First-principles data

Task: estimate the r²SCAN result for TiPtPdAu (I4̄m2).
Answer: calculated bandgap energy 0.00 eV

Q: What does r²SCAN give for the (001) Hf₂IrPd surface (Cmcm) (d_slab = 8.6 Å)?
A: The average nearest-neighbor distance is 2.673 Å, the film thickness (nucleus to nucleus) is 6.693 Å and the shortest interatomic distance is 2.614 Å.

Q: What does revM06 give for tungsten incorporated on the niobium sublattice in Cs₂AgNbSe₄ (Fddd) (on 1 of 4 sublattice sites) (remark: doubtful: the run may have ended in a false, metastable or unconverged electronic or spin state)?
A: The calculated largest gap near EF is 2.268 eV, the calculated E_LUMO − E_HOMO is 0.000 eV and the highest spin moment of any atom is 0.832 μ_B.

Task: estimate the HSE12s result for ordered BaSn₀.₅Si₀.₂₅Ge₂.₂₅ (Cm).
Answer: calculated bandgap energy 0.00 eV

Q: What does WC give for Ti₂PtAl₃ (P6₃/mmc)?
A: The magnetization M is 0.17 Bohr magnetons per atom.

Task: estimate the r²SCAN result for tin incorporated on the aluminum sublattice (site 1 of 2) in Sc₉Al₃O₂ (P3̄m1) (on 1 of 6 sublattice sites).
Answer: substitution energy -0.52 eV

Q: What does GGA-PBEsol give for the (001) surface of SnSeTe (Pnma) (8.8 Å film)?
A: The average nearest-neighbor distance is 2.784 Å, the film thickness (nucleus to nucleus) is 7.703 Å and the shortest interatomic distance is 2.686 Å.

Task: estimate the r²SCAN result for the (001) perovskite CaIrO₃ surface (d_slab = 7.9 Å).
Answer: calculated bandgap energy 0.00 eV
In experiments on bulk CaIrO3 (post-perovskite, Cmcm), the band gap is 0.34 eV (resistivity).

Task: estimate the rev-vdW-DF2 result for the (0001) La₂Pd₆P surface (R3̄m) (d_slab = 5.7 Å).
Answer: work function Φ 4.57 eV

Task: estimate the r2SCAN+D3(BJ) result for the (010) Ag₄Al₃ surface (Cm) (d_slab = 5.9 Å).
Answer: E_surf 1.31 J/m2

Q: What does HISS give for the (100) ordered Mg₀.₄Zn₀.₆S surface (Imm2) (d_slab = 5.8 Å)?
A: The calculated bandgap energy is 4.34 eV.

Task: estimate the r²SCAN result for Sr₃Zn₂Ga (P3̄m1).
Answer: cell volume per atom 29.2 Å^3/atom